Ba1 Dy2 Ni1 O5 (Immm)
functional: GGA-PBEsol
volume: 13.2 Å³/atom
observed: volume = 13.75 Å³/atom (diffraction)

Cu1 Mg1 Se4 Zn2 (I-42m)
functional: r²SCAN
volume: 23.0 Å³/atom

VRhSb (F-43m)
functional: r²SCAN
volume: 18.4 Å³/atom

Ta2 V3 W1 (R-3m)
functional: HSE12s
volume: 15.3 Å³/atom

Ca1 O5 Pb2 (P-1)
functional: MACE-MPA-0+D3(BJ) (machine-learned potential)
volume: 14.9 Å³/atom

La4NP2Sb (Cmcm)
functional: MACE-MPA-0 (machine-learned potential)
volume: 28.3 Å³/atom

Cu1 Sb1 Yb1 (P63mc)
functional: SevenNet-l3i5 (machine-learned potential)
remark: doubtful: it relaxed to a cell whose proportions differ from the given one's by over 8%
volume: 22.7 Å³/atom

Rh3 W1 (Pmmn)
functional: r²SCAN
volume: 14.1 Å³/atom
observed: Rh3 W1 (P63/mmc): volume = 14.00 Å³/atom (diffraction)